Simulation summary

Crystal	Symmetry	Case	experimental value	Theory	Result
Na$_{2}$MgSiO$_{4}$	#7	-	volume 12.65 Å³/atom (diffraction)	r²SCAN+rVV10	mean atomic volume 12.4 Å^3/atom
Hf3Sn	I4/mmm	-	-	r2SCAN	K$_{0}$ 118 GPa
magnesium manganese fluoride (MgMnF$_{6}$)	#148	-	-	r²SCAN+U	K$_{0}$ 32 GPa
Cs$_{2}$CoSiO$_{4}$	#36	-	-	r²SCAN+U	lowest E$_{f}$ (antisite pair) 1.38 eV
La8InGa7O24	P-1	-	-	HSE06	computed bandgap 5.26 eV
ordered ZnTe$_{0.5}$Se$_{0.5}$	#160	-	-	r²SCAN+rVV10	calculated density 5.55 g/cm^3; energy relative to competing phases 31 meV/atom; cohesive energy 2.79 eV atom⁻¹
tistarite (dititanium trioxide)	-	(11$\bar{2}$0) facet	Ti2O3 (R-3c): work function 3.9 eV (single crystal, (10-12) face, UHV cleaved)	r2SCAN	WF 3.74 eV
Cd4BeTe5	I-4	-	-	r2SCAN	calculated density 5.65 g/cm^3; energy relative to competing phases 14 meV/atom; cohesive energy 2.48 eV atom⁻¹